First-principles data

ThCr2Si2-type Co2TlS2 was studied in vdW-DF-cx (remark: doubtful: it includes the strain energy of another functional's geometry), where its formation enthalpy equals -0.51 eV atom⁻¹.
CdZn3O4 (Pm) (+2% uniaxial strain along [010], other dimensions held) was studied in PBEsol, where its ⟨dNN⟩ equals 2.003 Å, its smallest first-neighbour distance of cadmium equals 2.163 Å and its distance from Cd to its farthest first-shell neighbor equals 2.219 Å.
Within vdW-DF-cx, NbW3O8 (Cmmm) ([001] axis strained uniaxially by +3%) (remark: doubtful: the cells may differ in a second way, such as a distortion that only some of them made, so their differences needn't come from the stated change) is found to have a N(E) within ~0.4 eV of EF of 0.397 states/eV per atom.
Within PBE, Ta2NS (Amm2) is found to have a N(E) within ~0.4 eV of EF of 0.456 states/eV per atom.
Within GW (G0W0@PBEsol), MgI2 (R-3m) is found to have a theoretical energy band gap of 4.81 eV.
Within PBEsol, CuO2 (Fd-3m) (at 8 GPa) is found to have a N(E) within ~0.4 eV of EF of 1.053 states/eV per atom and a largest on-site spin moment of 0.000 μB.
Within MACE-MPA-0 (machine-learned potential), rock-salt CsBr (Fm-3m) is found to have a cell volume per atom of 49.4 Å³/atom.
ScGaN2 (P4/mmm) (biaxially strained by +3% in the (001) plane) was studied in PBEsol, where its strain energy per atom equals 19.70 meV/atom and its average in-plane stress (tensile positive) equals 9.635 GPa.
Within PET-OMat-S (machine-learned potential), CoPtGeSi (Pm) is found to have a lowest optical phonon frequency at Γ (imaginary shown as negative) of 75.58 1/cm.
Within PBEsol, SnGe2N4 (Imma) (biaxially strained by +2% in the (001) plane) is found to have a hole conductivity effective mass (directional harmonic mean) of 0.701 m₀, a strain energy per atom of 9.165 meV/atom and an average in-plane stress (tensile positive) of 6.454 GPa.
In2AsSb (P3m1) was studied in SevenNet-l3i5 (machine-learned potential), where its cell volume per atom equals 33.0 Å³/atom.
NbWS2Se2 (P-6m2) (biaxially strained by +1% in the (0001) plane) was studied in PBE+D3(BJ), where its ε⊥ (normal to the (0001) plane) equals -0.309 %.
Within HSE06@PBE, Y2InGaO6 (R3) is found to have a theoretical lowest direct bandgap of 4.632 eV.
Experimentally, TiO (C2/m) has a volume of 10.80 Å³/atom (diffraction). α-TiO (C2/m) was studied in PBEsol, where its cell volume per atom equals 10.5 Å³/atom.
Within SevenNet-0 (machine-learned potential), Ca3In2As4 (Pnnm) is found to have a formation enthalpy of -0.85 eV atom⁻¹.
Within PBE, Al8P2As3Sb3 (P3m1) ([0001] axis strained uniaxially by +1.2%) is found to have a strain energy per atom of 1.307 meV/atom and an axial stress under uniaxial loading (tensile positive) of 1.422 GPa.